Simulation summary

InS (P-6m2, no. 187) was studied in PBEsol+D3(BJ), where its volume per atom equals 24 Å^3/atom. Measurements on InS (Pnnm) find a volume of 23.29 Å³/atom (diffraction). MoSiC2 (P3m1) was studied in PBEsol, where its heat of formation equals 0.2 eV per atom. In3PAsSb (P3m1, no. 156) was studied in SevenNet-l3i5 (machine-learned potential) (remark: without LO-TO splitting), where its top zone-centre optical mode equals 299 cm-1. Within PBEsol, Rb2WCl6 (Fm-3m, no. 225) is found to have a volume per atom of 27 Å^3/atom. Experimentally, it has a volume of 27.42 Å³/atom (293 K, diffraction).